quaternary Heusler RuFeCoSi: theory against experiment

Lattice constant a: calculated: DFT-LDA 5.664 Å; GGA-PBEsol 5.711 Å | experiment: 5.77 Å (powder X-ray diffraction)
Net moment: calculated: revPBE 1.137 μB/atom; GGA-PBE 1.169 μB/atom; GGA-PBEsol 1.111 μB/atom; r²SCAN 1.248 μB/atom; WC 1.128 μB/atom; DFT-LDA 1.062 μB/atom; r2SCAN+rVV10 1.248 μB/atom | experiment: 1.2 μB (saturation moment per atom, 5 K, isothermal magnetisation)